Computed values

Measurements on Nb5Ni (Fd-3m) find a volume of 16.44 Å³/atom (diffraction). With PBEsol, we obtain for Nb5Ni (P4/mmm) a cell volume per atom of 16.4 Å³/atom.
Calculations on B$_3$PAsSb (P3m1, no. 156) (under biaxial strain of -1.5% in the (0001) plane) with r2SCAN0 yield a theoretical band gap of 1.70 eV.